Simulation summary

Ga5AlN6 in P31m
functional: GGA-PBE
theoretical smallest direct gap: 2.090 eV

CuAu-ordered AlGaN2 in P-4m2, +2% biaxial strain in the (001) plane
functional: HSE06@PBE
theoretical smallest direct gap: 4.072 eV

Ga2AlPAs2 in Pm
functional: HSE06+D3(BJ)
theoretical smallest direct gap: 2.098 eV

MnS (manganese sulfide) in P63/mmc, -2.4% [11-20] uniaxial strain
functional: SCAN
theoretical smallest direct gap: 0.937 eV

SnS2 in Fd-3m, +1.6% uniaxial strain along [111], other dimensions held
functional: PBE0@PBE
theoretical smallest direct gap: 2.810 eV
experiment: unstrained SnS2 (CdI2 type (C6), P-3m1): smallest direct gap 2.88 eV (direct transition, optical absorption)

wurtzite cadmium sulfide
functional: GW (G0W0@PBE)
theoretical smallest direct gap: 2.054 eV
experiment: band gap 2.42 eV (bulk)

zincblende aluminum nitride, +2.4% [111] uniaxial strain
functional: GGA-PBEsol
theoretical smallest direct gap: 3.826 eV
experiment: AlN (F-43m): smallest direct gap 5.93 eV (film, spectroscopic ellipsometry)

wurtzite CdSe in P63mc
functional: DFT-LDA
theoretical smallest direct gap: 0.630 eV
experiment: band gap 1.74 eV (300 K)

In6Se5S, atomically thin sheet, uniaxial ε = +1% along the shortest lattice translation
functional: PBE+D3(BJ)
theoretical smallest direct gap: 1.555 eV

ZrO2 (zirconia) in P42/nmc, (110) in-plane biaxial strain of -1.2%
functional: GGA-PBE
theoretical smallest direct gap: 4.058 eV
experiment: ZrO2 (tetragonal, P42/nmc): smallest direct gap 5.87 eV (film, nanostructure, 5 nm layers in Al2O3 nanolaminate, Al2O3 absorption subtracted, optical transmission and reflection)

HfTiO4 (hafnium titanate) in P-4m2, at 12 GPa
functional: GW (G0W0@LDA)
theoretical smallest direct gap: 4.133 eV

Li3Sb in Fm-3m
functional: r2SCAN meta-GGA
theoretical smallest direct gap: 2.966 eV
experiment: Li3Sb (Fm-3m): smallest direct gap 3.1 eV (film, optical)

Ba2TiSnO6 in P4/mmm, (001) in-plane biaxial strain of -1.5%
functional: HSE06 hybrid DFT
theoretical smallest direct gap: 3.568 eV

NaCl-type strontium sulfide, at 4.5 GPa
functional: GW (G0W0@PBE)
theoretical smallest direct gap: 4.406 eV
experiment: SrS (NaCl structure, Fm-3m) at ambient pressure: smallest direct gap 4.83 eV (2 K, at X)

cubic cobalt(II,III) oxide
functional: HSE03
theoretical smallest direct gap: 2.884 eV
largest spin moment on one atom: 2.425 μB
experiment: ordered moment 3.26 μB (spinel, powder, for Co, 4.2 K, neutron diffraction)

CsYCdSe3 in Cmcm, (010) in-plane biaxial strain of -1%
functional: rSCAN
theoretical smallest direct gap: 2.559 eV
experiment: CsYCdSe3 (Cmcm): optical gap 2.54 eV (for light along the 11.1 Å axis, at an unstated temperature, by optical absorption, on a single crystal)

Al5InAs3P3 in P1
functional: PBE0@PBE
theoretical smallest direct gap: 2.911 eV

WMo2S4Se2 in P3m1, +0.75% uniaxial strain along [1-100]
functional: PBE0@PBE
theoretical smallest direct gap: 2.267 eV

PbSb2O6-type calcium metaantimonate, (10-10) in-plane biaxial strain of +1.6%
functional: GGA-PBEsol
theoretical smallest direct gap: 3.057 eV

Ge2N2O in Cmc21
functional: HSE06@PBE
theoretical smallest direct gap: 4.094 eV

WMoTe4 in P-6m2, -1.5% (0001) biaxial strain, out-of-plane dimension fixed
functional: HSE06@PBE
theoretical smallest direct gap: 1.597 eV

Sn3GeO4 in Cm, +1% [001] uniaxial strain
functional: HSE06@PBE
theoretical smallest direct gap: 2.307 eV

Pb2HfTiO6 in P4mm
functional: HSE06 hybrid DFT
theoretical smallest direct gap: 4.042 eV

Bi2O2Te (bismuth oxytelluride) in R3m, at 2 GPa
functional: DFT-LDA
theoretical smallest direct gap: 0.417 eV